Calculated properties

With HSEsol, we obtain for tetragonal silicon(IV) sulfide (uniaxially strained by -3% along [100]) a theoretical direct band gap of 3.895 eV. With PBE, we obtain for monoclinic zinc metavanadate (C2) (remark: doubtful: this method may have relaxed the cell to another structure than the given one) a reciprocal of the direction-averaged inverse hole effective mass of 2.295 m0. With r²SCAN, we obtain for orthorhombic tantalum(V) oxide (Pmm2) (shear strain of +1.5% between the [001] and [100] directions) a reciprocal of the direction-averaged inverse hole effective mass of 1.812 m0, an E_strain of 0.671 meV per atom and a shear stress component of 1.145 GPa. Calculations on orthorhombic MoWTe4 (Pmn21) with PBE+D3(BJ) yield an enthalpy of formation of -0.2 eV atom⁻¹. Calculations on rhombohedral lanthanum lutetium oxide (R-3c) (4 GPa) with HSE06@PBE yield a theoretical direct band gap of 6.334 eV. Experiment gives LaLuO3 (perovskite, Pnma) at ambient pressure an optical gap of 5.6 eV. Calculations on cubic TiGe (F-43m) with r²SCAN (remark: doubtful: the cell is unstable against strain in DFT) yield a C11 of 62.70 GPa, a C12 of 68.66 GPa and a C44 of -3.34 GPa. Calculations on orthorhombic W2MoS9 (Cmmm) (1 GPa) with PBEsol yield a theoretical VBM–CBM gap of 0.0 eV. With LDA, we obtain for trigonal Pb3S2Te (P-3m1) an enthalpy of formation of -0.5 eV atom⁻¹. Calculations on trigonal ZnCdTe2 (P3m1) with PBE yield a unit cell dimension a of 4.518 Å, a c-axis length of 22.27 Å, a ρ_calc of 5.477 g/cm3 and a mean nearest-neighbor separation of 2.734 Å. Calculations on rhombohedral chromium sesquiselenide (R-3) with SCAN yield a maximum local spin moment of 2.870 μ_B. Experiment gives Cr2Se3 (R-3) an ordered moment of 2.6 μB (for Cr, 6.5 K, quoted from the magnetic structure study of Adachi et al.). With r²SCAN+rVV10, we obtain for Laves phase Bi2Cs (Fd-3m) an enthalpy of formation of -0.4 eV atom⁻¹. With r²SCAN+D3(BJ), we obtain for orthorhombic Ca3PSb (Pmm2) (biaxial ε_∥ = -2.25%, (010) plane) a theoretical VBM–CBM gap of 0.4 eV. Calculations on trigonal GaAl7N8 (P3m1) with LAK yield a reciprocal of the direction-averaged inverse hole effective mass of 0.810 m0. With PET-OMat-S (machine-learned potential), we obtain for Th2BiN2 (I4/mmm) a modulus of rigidity (Hill average) of 36.28 GPa, a VRH Young's modulus of 92.14 GPa, a C11 of 130.5 GPa, a C12 of 63.85 GPa, a C13 of 40.03 GPa and a C33 of 80.13 GPa. Calculations on InCuGa2O4 (P-6m2) with MACE-MPA-0 (machine-learned potential) yield a lowest optical phonon frequency at Γ (imaginary shown as negative) of 42.20 cm^-1. Calculations on rhombohedral Sn2Ni2Cu3Ag (R3m) with MS2 yield a density of electronic states g(E) within roughly 0.2 eV on either side of the Fermi level of 0.380 states/eV per atom.